Relaxed structures from a DFT study of interstitial Si in HfZrO4 (Cmmm)

They can include metastable forms and reference structures, such as a clean host or a free molecule. Learned potentials proposed many of the starting structures, and made any amorphous part.

A periodic cell (Hf12O48SiZr12, charge -2), relaxed in r2SCAN with forces of up to 0.15 eV/Å left:
73
Lattice="6.855 -6.8707 0 -6.855 -6.8707 0 0 0 -9.7154" pbc="T T T"
O -1.274 -10.334 -9.667
O 4.72 -6.857 -9.678
Hf -0.097 -6.803 -9.708
O -1.227 -3.556 -9.653
Hf -3.315 -3.521 -9.712
O -2.185 -6.746 -9.637
O 0.052 -12.384 -8.097
Zr 0.113 -10.257 -8.097
O -3.4 -9.015 -8.098
O 3.495 -9.029 -8.096
O -0.052 -8.165 -8.099
Zr -3.558 -6.917 -8.096
Zr 3.352 -6.934 -8.097
O 0.05 -5.511 -8.099
O -3.481 -4.803 -8.097
O 3.399 -4.802 -8.096
Zr 0.126 -3.395 -8.098
O -0.01 -1.297 -8.096
O -2.188 -6.752 -6.55
Hf -3.339 -10.365 -6.465
O -1.273 -10.332 -6.524
O 4.719 -6.856 -6.515
Hf -0.102 -6.8 -6.489
Hf 6.778 -6.817 -6.46
O -1.227 -3.562 -6.545
Hf -3.315 -3.518 -6.483
O 1.431 -10.217 -6.435
O 2.007 -6.973 -6.445
O -4.845 -6.893 -6.437
O 1.432 -3.422 -6.448
O 3.942 -9.077 -5.019
O -0.507 -8.111 -5.017
O -0.04 -12.367 -4.871
Zr 0.044 -10.141 -4.864
O -3.389 -9.029 -4.853
Zr -3.457 -6.918 -4.866
O -0.02 -5.525 -4.855
O 3.498 -4.816 -4.886
Zr 0.06 -3.401 -4.875
O -0.018 -1.292 -4.856
Zr 3.367 -7.044 -4.847
O -3.391 -4.788 -4.843
Hf -0.037 -13.64 -3.237
O 1.447 -10.549 -3.232
O -1.291 -10.294 -3.242
Si 1.72 -8.611 -3.236
O -4.808 -6.893 -3.235
Hf -0.132 -6.87 -3.24
O 4.738 -6.903 -3.238
O -2.17 -6.804 -3.245
O 2.019 -6.524 -3.244
Hf 3.482 -3.564 -3.24
O -1.216 -3.5 -3.237
Hf -3.231 -3.438 -3.24
O 1.408 -3.425 -3.241
O -0.046 -12.366 -1.605
Zr 0.037 -10.139 -1.612
O -3.387 -9.031 -1.625
Zr 3.367 -7.042 -1.631
Zr -3.44 -6.921 -1.608
O -0.015 -5.527 -1.626
O -3.381 -4.791 -1.636
O 3.494 -4.815 -1.594
Zr 0.065 -3.403 -1.605
O -0.019 -1.293 -1.621
O 3.927 -9.078 -1.462
O -0.53 -8.11 -1.463
Hf -3.339 -10.368 -0.012
O 1.43 -10.213 -0.046
O 2.008 -6.967 -0.032
O -4.84 -6.894 -0.045
Hf 6.782 -6.818 -0.019
O 1.433 -3.423 -0.03

A periodic cell (Hf12O48SiZr12, charge -1, atomic moments summing to 0.6 μB), relaxed in r2SCAN with forces of up to 0.45 eV/Å left:
73
Lattice="6.855 -6.8707 0 -6.855 -6.8707 0 0 0 -9.7154" pbc="T T T"
Hf -3.422 -10.31 -9.696
O -2.107 -6.874 -9.696
Hf -0.006 -6.892 -9.712
O 4.791 -6.912 -9.668
Hf 6.835 -6.866 -9.706
O -1.31 -3.518 -9.664
O -1.325 -10.297 -9.589
O 0.075 -12.41 -8.097
Zr 0.177 -10.297 -8.096
O 3.367 -9.061 -8.095
O -3.428 -8.987 -8.099
O 0.028 -8.21 -8.1
Zr -3.466 -6.901 -8.098
Zr 3.415 -6.923 -8.095
O 0.026 -5.568 -8.098
O -3.476 -4.819 -8.096
O 3.361 -4.796 -8.097
Zr 0.033 -3.471 -8.097
O 0.032 -1.332 -8.097
O -1.325 -10.296 -6.604
Hf -3.421 -10.308 -6.499
O -4.784 -6.92 -6.453
O -2.109 -6.873 -6.502
Hf -0.009 -6.897 -6.488
O 2.062 -6.947 -6.455
O 4.789 -6.913 -6.521
Hf 6.833 -6.865 -6.487
Hf -3.411 -3.522 -6.459
O -1.31 -3.511 -6.526
O 1.365 -3.427 -6.459
O 1.346 -10.29 -6.378
O 3.726 -9.077 -4.987
O 3.659 -4.801 -5.035
O 0.028 -12.39 -4.863
Zr -0.225 -10.281 -4.925
O -0.242 -8.21 -4.924
Zr -3.422 -6.988 -4.853
O -0.002 -5.502 -4.943
Zr 0.004 -3.37 -4.897
O -0.009 -1.303 -4.86
O -3.424 -9.085 -4.819
Zr 3.416 -6.932 -4.812
O -3.452 -4.807 -4.806
Hf 0.018 -13.688 -3.24
O -1.393 -10.439 -3.24
O 1.345 -9.971 -3.238
Si 1.733 -8.283 -3.231
O -4.769 -6.932 -3.24
O 4.842 -6.875 -3.239
O -2.092 -6.849 -3.241
Hf -0.064 -6.59 -3.245
O 2.314 -5.9 -3.238
Hf 3.313 -3.843 -3.239
O -1.283 -3.524 -3.243
Hf -3.282 -3.43 -3.236
O 1.319 -3.402 -3.238
O -3.422 -9.086 -1.659
Zr 3.423 -6.935 -1.662
O -3.452 -4.807 -1.669
O 0.027 -12.39 -1.615
Zr -0.228 -10.284 -1.553
O -0.23 -8.212 -1.559
Zr -3.42 -6.989 -1.627
Zr -0.004 -3.37 -1.581
O -0.01 -1.303 -1.619
O 3.745 -9.081 -1.486
O -0.006 -5.502 -1.543
O 3.662 -4.801 -1.445
O 1.345 -10.289 -0.101
O -4.783 -6.921 -0.028
O 2.064 -6.947 -0.022
Hf -3.411 -3.522 -0.014
O 1.363 -3.428 -0.023
